Calculated properties

| Formula | Space group | Case | Theory | Remark | Volume [Å³ per atom] | experimental value |
|---|---|---|---|---|---|---|
| Ca2La2Pd2CuAg | Cm | at 1 GPa | hybrid DFT (HSE06) | - | 25.4 | - |
| intermetallic TiRu3Al5 | No. 44 | - | DFT (PBEsol) | - | 16.6 | - |
| CsKMoOF5 | Imm2 | +1% biaxial strain in the (010) plane | SevenNet-l3i5 (machine-learned potential) | - | 21.8 | - |
| MoSe2 | C2/m | at 1.5 GPa | GFN1-xTB (tight binding) | doubtful: it relaxed to a cell whose proportions differ from the given one's by over 8% | 19.6 | - |
| intermetallic WPt3 | No. 166 | - | r²SCAN+rVV10 | - | 15.2 | - |
| CsLaSn2O6 | P4/mmm | -1% uniaxial strain along [001] | DFT (PBEsol) | - | 13.8 | - |
| C22H12N2O2S | P-1 | at 1.5 GPa | r²SCAN+D3(BJ) | - | 9.0 | C22H12N2O2S (P-1) at ambient pressure: volume = 10.21 Å³/atom (173 K, diffraction) |
| nickel silicide (NiSi) | No. 12 | - | BEEF-vdW | - | 12.3 | NiSi (Pnma): volume = 12.15 Å³/atom (diffraction) |
| HfZrSe2Te2 | No. 164 | -0.5% biaxial strain in the (0001) plane | rev-vdW-DF2 | - | 27.4 | - |
| intermetallic WCo2 | No. 12 | at 6 GPa | PET-OMat-S (machine-learned potential) | - | 11.9 | - |
| intermetallic Eu2CuAu3Pb4 | No. 21 | - | PET-OMat-S (machine-learned potential) | doubtful: it relaxed to a cell whose proportions differ from the given one's by over 8% | 27.6 | - |
| Hf3PtS2Se6 | No. 10 | -0.5% uniaxial strain along [010] | HSE06+D3 | - | 23.8 | - |
| Au4B | R-3m | - | DFT (PBEsol) | - | 16.0 | - |
| intermetallic Ag5Cu2 | No. 139 | - | MACE-MPA-0 (machine-learned potential) | - | 16.3 | - |
| intermetallic InScPt2Ga2 | No. 164 | at 2.5 GPa | DFT (PBEsol) | - | 16.6 | - |
| intermetallic V6CrRu | No. 65 | at 20 GPa | DFT (PBEsol) | - | 11.7 | - |
| Al3GeN | No. 221 | at 12 GPa | PET-OMAD-S (machine-learned potential) | - | 12.4 | - |
| intermetallic Ca2MgNi4Al3 | No. 115 | +1.6% uniaxial strain along [001] | DFT (PBEsol) | - | 17.0 | - |
| hafnium cobalt germanide (HfCo4Ge6) | No. 121 | +0.5% uniaxial strain along [110] | DFT (PBEsol) | - | 14.5 | - |
| CoNi3GeSi3 | No. 6 | - | DFT (r2SCAN) | - | 12.1 | - |
| HfTa3SiC2 | No. 63 | - | DFT (PBEsol) | - | 13.7 | - |
| intermetallic Sc5MnPd4 | No. 123 | - | r²SCAN+rVV10 | - | 17.9 | - |
| Zr4P3O | No. 65 | - | DFT (PBEsol) | - | 16.5 | - |
| PdO2F5 | P1 | at 0.5 GPa | DFT-LDA | - | 11.1 | - |